Computed values

formula	space group	case	observed	theory	remark	result
PdPtAuZn	I4/mmm	-	-	DFT-LDA	-	density of states within about 0.4 eV of the Fermi energy 0.383 states/eV per atom
Ir8In	I4/mmm, #139	(100) surface, 8.2 Å thick film	-	r2SCAN meta-GGA	-	surface energy γ 2.94 J m-2
Pb5CdS6	C2/m, #12	-	-	HSE06 hybrid DFT	-	calculated maximum bandgap in the neighbourhood of the Fermi energy 1.355 eV; calculated occupied-unoccupied gap 1.355 eV
Ba2Au5Ge3	P-4m2, #115	Ar_{i}^{×}, pure-element reservoirs, 30-atom supercell	-	HSE06 hybrid DFT	doubtful: it includes the strain energy of another functional's geometry	defect formation enthalpy ΔHf 3.92 eV
HfNb2TiO8	Pm, #6	N_{O} (site 1 of 8), 1-in-16 replacement	-	DFT (PBEsol)	-	density of states within about 0.4 eV of the Fermi energy 0.233 states/eV per atom
Sn4Ge3	P1, #1	V_{Ge}^{×} (site 5 of 6), 28-atom supercell, Ge-rich conditions	-	DFT (PBEsol)	-	defect formation enthalpy ΔHf 1.06 eV
PbSn3Te3Se	Amm2	-	-	PET-OMAD-S (machine-learned potential)	-	heat of formation -0.34 eV atom⁻¹
TiIrP	P31m, #157	C_{P} (9-fold site), 1-in-9 replacement	-	r2SCAN meta-GGA	-	energy of substitution 2.79 eV
Ga4NPAs2	Amm2, #38	As_{Ga}^{×} (next to 2 As and 2 P), periodic cell with 32 atoms	-	r²SCANh	-	calculated maximum bandgap in the neighbourhood of the Fermi energy 0.760 eV; calculated occupied-unoccupied gap 0.760 eV
Mg6ZnGa	C2/m	neutral Mg-on-Zn antisite, 32-atom cell	-	r2SCAN meta-GGA	-	mean radial shift ⟨Δr⟩ of the defect's first neighbours (negative if inward) 0.077 Å; maximum host-atom displacement 0.171 Å
MgPt5Ga	P4/mmm, #123	Al_{Ga}, 1-in-4 replacement	-	DFT (PBEsol)	-	density of states within about 0.4 eV of the Fermi energy 0.759 states/eV per atom
Pt3Si	C2/m, #12	(010) surface, 3.9 Å thick film	-	r2SCAN meta-GGA	-	calculated band gap 0.00 eV
CeSn	P6_3/mmc, #194	(10-10) surface, 15.1 Å thick film	-	BEEF-vdW	-	WF 4.37 eV
LaNbO4	I4_1/a, #88	(101) surface, 9.7 Å thick film	-	HSE06 hybrid DFT	-	EA 0.90 eV
ScMo2Al4	I4/mmm, #139	V_{Mo}^{×}, periodic cell with 28 atoms	-	AM05	-	density of states within about 0.4 eV of the Fermi energy 0.496 states/eV per atom
Mg2La8In	C2/m, #12	(001) surface, 7.6 Å thick film	-	SOGGA	-	density of states within about 0.2 eV of the Fermi energy 1.387 states/eV per atom
InGa3PSb3	P1, #1	(010) surface, 6.4 Å thick film	-	HSE06 hybrid DFT	-	calculated band gap 0.62 eV
HfTa4Ir5	P4/mmm, #123	(110) surface, 6.1 Å thick film	-	DFT (PBEsol)	-	density of states within about 0.2 eV of the Fermi energy 0.901 states/eV per atom
Ta3W2Fe	P4/mmm, #123	V_{W}^{×}, periodic cell with 24 atoms	-	r²SCAN+rVV10	-	density of states within about 0.4 eV of the Fermi energy 0.742 states/eV per atom; spin polarisation in the vicinity of the Fermi level 10.54 %; total spin moment ms of the cell 3.366 μ_B; maximum spin magnetic moment on a single atom 1.809 μ_B
Ta2V2GeSi	P4mm, #99	Al_{Ge}, 1-in-4 replacement	-	HSE06 hybrid DFT	-	density of states within about 0.4 eV of the Fermi energy 0.356 states/eV per atom
Sb4SiSe4S4	Imm2, #44	-	-	HSE06 hybrid DFT	-	mean nearest-neighbour (NN) separation for sulfur 2.338 Å
Al5NAs4	Cm	-	-	DFT (PBEsol)	-	effective mass of electrons 0.12 m₀
HfMn	Fd-3m, #227	Ti_{Hf}, 1-in-12 replacement	-	PET-OMat-S (machine-learned potential)	-	energy of substitution 0.03 eV
Sr2MgRh4Ge3	P-4m2	neutral Ge vacancy (5-fold site), 30-atom cell, from the pure elements	-	HSE06 hybrid DFT	doubtful: it includes the strain energy of another functional's geometry	defect formation enthalpy ΔHf 3.25 eV
Ag2FeSnSe4	Pmn2_1, #31	-	-	HSE06 hybrid DFT	-	calculated maximum bandgap in the neighbourhood of the Fermi energy 1.194 eV; calculated occupied-unoccupied gap 1.194 eV; maximum spin magnetic moment on a single atom 3.580 μ_B
CsScS2	R-3m	neutral Sc interstitial, 28-atom cell	-	r2SCAN meta-GGA	doubtful: the moment doesn't fit the electron count, so bands are partly filled on this k-mesh	total spin moment ms of the cell 2.55 μ_B; maximum spin magnetic moment on a single atom 0.466 μ_B
Hf3Ir3GaGe2	P-62m	-	-	DFT (PBEsol)	without LO-TO splitting	ω_max(Γ) 276 1/cm
Ni3AgAl4	P4/mmm, #123	Al_{Ag}^{×}, periodic cell with 32 atoms	-	BEEF-vdW	-	density of states within about 0.4 eV of the Fermi energy 0.318 states/eV per atom
Sn2Te2Se	-	Br_{Se} in a sheet, 1-in-7 replacement	-	MS1	doubtful: it includes the strain energy of another functional's geometry	energy of substitution -0.17 eV
half-Heusler TiPtGe	F-43m, #216	Cr_{Ti}, with 25% chromium	-	RS-DDH	doubtful	calculated occupied-unoccupied gap 0.112 eV
half-Heusler TaIrGe	-	-	-	SG4	-	average high-frequency dielectric constant 18.15; isotropically averaged refractive index n(λ → ∞) 4.260; birefringence (ne − no) 0.000
ZrO2	C2/m, #12	-	ZrO2 (P21/c): volume 11.74 Å³/atom (diffraction)	rigid-ion Morse (force field)	-	cell volume per atom 14.8 A^3/atom